{"compound": "TaSiNi12Ga2", "space_group": "I4/mmm", "method": "r2SCAN", "density of states within about 0.4 eV of the Fermi level [states/eV per atom]": 0.709}
{"compound": "RuAsSe", "space_group": "P2_1", "method": "r2SCAN-L", "electron effective mass [electron masses]": 0.82}
{"compound": "trichromium silicide (Cr3Si)", "space_group": "Fm-3m", "method": "revTPSS", "remark": "doubtful", "density of states within about 0.2 eV of the Fermi level [states/eV per atom]": 0.572, "mean Fermi velocity [10⁵ m/s]": 2.769, "spin polarisation near the Fermi level [%]": -51.63, "largest spin moment on one atom [μB]": 1.507}
{"compound": "Au7Ni3", "space_group": "C2/m", "method": "PBEsol", "volume [Å³ per atom]": 15}
{"compound": "dibismuth tetroxide (BiO2)", "space_group": "C2/c", "system": "biaxial ε∥ = -3%, (100) plane", "method": "PBEsol", "volume [Å³ per atom]": 14, "measured": "unstrained BiO2 (C2/c): volume 13.98 Å³/atom (diffraction)"}
{"compound": "YScIn2N4", "space_group": "I-4m2", "method": "LDA", "volume [Å³ per atom]": 12}
{"compound": "RuNiPt6", "space_group": "I4/mmm", "method": "MACE-MPA-0 (machine-learned potential)", "shear modulus (Hill average) [GPa]": 78.74, "Young's modulus (Hill average) [GPa]": 214.8, "elastic constant C11 [GPa]": 338.8, "elastic constant C12 [GPa]": 230.4, "elastic constant C13 [GPa]": 222.6, "elastic constant C33 [GPa]": 341.9}
{"compound": "C50H60N4S2", "space_group": "P-1", "system": "at 4 gigapascals", "method": "PET-OMat-S+D3(BJ) (machine-learned potential)", "volume [Å³ per atom]": 8, "measured": "C50H60N4S2 (P-1) at ambient pressure: volume 9.71 Å³/atom (293 K, diffraction)"}
{"compound": "B2 TiCu", "space_group": "Pm-3m", "method": "PBEsol", "magnetic moment [μB per atom]": 0.4}
{"compound": "SnSiTe3", "space_group": "P-31m", "system": "+0.75% biaxial strain in the (0001) plane", "method": "rev-vdW-DF2", "density of states within about 0.2 eV of the Fermi level [states/eV per atom]": 0.433, "energy relative to the unstrained cell [meV/atom]": 0.639, "mean in-plane stress, positive in tension [GPa]": 0.474}
{"compound": "In2Al2As3Sb", "space_group": "Fmm2", "method": "PBEsol", "hole mass (harmonic mean over directions) [m_e]": 0.090}
{"compound": "La4PTe3", "space_group": "Cmmm", "method": "HSE06", "volume [Å³ per atom]": 32}
{"compound": "orthorhombic tungstia", "space_group": "Pbcn", "system": "at 8 gigapascals", "method": "HSE06", "volume [Å³ per atom]": 12, "measured": "WO3 (P21/c) at ambient pressure: volume 13.22 Å³/atom (diffraction)"}
{"compound": "SnSeO", "space_group": "P3_1", "method": "PET-MAD-S 1.6 (machine-learned potential)", "shear modulus (Hill average) [GPa]": 12.05, "Young's modulus (Hill average) [GPa]": 30.72, "elastic constant C11 [GPa]": 31.37, "elastic constant C12 [GPa]": 15.76, "elastic constant C13 [GPa]": 15.44, "elastic constant C33 [GPa]": 53.78}
{"compound": "Co5PtPdNi3", "space_group": "Amm2", "method": "PET-OMat-S (machine-learned potential)", "shear modulus (Hill average) [GPa]": 91.80, "Young's modulus (Hill average) [GPa]": 235.7, "Poisson's ratio (Hill average)": 0.284, "longitudinal speed of sound in a polycrystal [km/s]": 5.308, "transverse speed of sound in a polycrystal [km/s]": 2.916, "elastic Debye temperature [K]": 424.1}
{"compound": "K2I3Br", "space_group": "C2/m", "method": "PBEsol", "remark": "doubtful", "hole mass (harmonic mean over directions) [m_e]": 1.631}
{"compound": "ordered In2Se0.5S0.5", "space_group": "R-3m", "method": "HSE06", "volume [Å³ per atom]": 27}
{"compound": "Li2CaMgBr6", "space_group": "R3", "system": "constrained to the Li2CaMgCl6 lattice", "method": "HSE06", "computed smallest direct gap [eV]": 6.309}
{"compound": "CaInAlSe4", "space_group": "I-4", "method": "OFR2", "remark": "doubtful: it relaxed to a cell whose proportions differ from the given one's by over 8%", "hole mass (harmonic mean over directions) [m_e]": 1.198}
{"compound": "Mg2ZnAl", "space_group": "P1", "method": "PBEsol", "density of states within about 0.4 eV of the Fermi level [states/eV per atom]": 0.343, "energy relative to the Amm2 order [meV/atom]": -2.650}
{"compound": "Y3Ni2MnAl3", "space_group": "P-62m", "system": "parallel spins", "method": "LDA", "largest spin moment on one atom [μB]": 1.859}
{"compound": "NiCu4Ag4", "space_group": "I4/mmm", "method": "r2SCAN+rVV10", "density of states within about 0.2 eV of the Fermi level [states/eV per atom]": 0.323}
{"compound": "Mg3Hg2S4Te", "space_group": "Imm2", "method": "HSE06", "computed smallest direct gap [eV]": 1.338}
{"compound": "orthorhombic URe2", "system": "biaxial ε∥ = +1%, (001) plane", "method": "HSE06", "computed band gap [eV]": 0.0}
{"compound": "ordered Zr0.125Ti0.875S", "space_group": "P-6m2", "method": "PBEsol", "volume [Å³ per atom]": 15}
{"compound": "B6P3BiSb2", "space_group": "P3m1", "method": "r2SCAN", "density of states within about 0.4 eV of the Fermi level [states/eV per atom]": 0.050, "shear modulus (Hill average) [GPa]": 101.3, "Young's modulus (Hill average) [GPa]": 238.0, "elastic constant C11 [GPa]": 257.1, "elastic constant C12 [GPa]": 60.25, "elastic constant C13 [GPa]": 37.51}
{"compound": "Ga5N2P2As", "space_group": "Imm2", "method": "PBEsol", "formation energy [eV per atom]": -0.3}
{"compound": "PbZn2Se2Te", "space_group": "P3m1", "method": "PBEsol", "formation energy [eV per atom]": -0.4}
{"compound": "LiN3", "space_group": "R-3m", "system": "+1.12% shear strain between [0001] and [1-100]", "method": "SCAN+rVV10", "energy relative to the unstrained cell [meV/atom]": -0.131, "shear stress [GPa]": -0.301}
{"compound": "BaZn2As2", "space_group": "P-3m1", "system": "biaxial ε∥ = -1%, (0001) plane", "method": "TPSSh", "computed smallest direct gap [eV]": 1.014, "median energy of the optical transitions [eV]": 3.984}
{"compound": "C5FeO5", "space_group": "C2/c", "system": "at 1 gigapascals", "method": "HSE06+D3", "remark": "doubtful", "hole mass (harmonic mean over directions) [m_e]": 5.731}
{"compound": "Ca2WInO6", "space_group": "Fm-3m", "system": "at 2 gigapascals", "method": "MACE-MPA-0 (machine-learned potential)", "volume [Å³ per atom]": 13}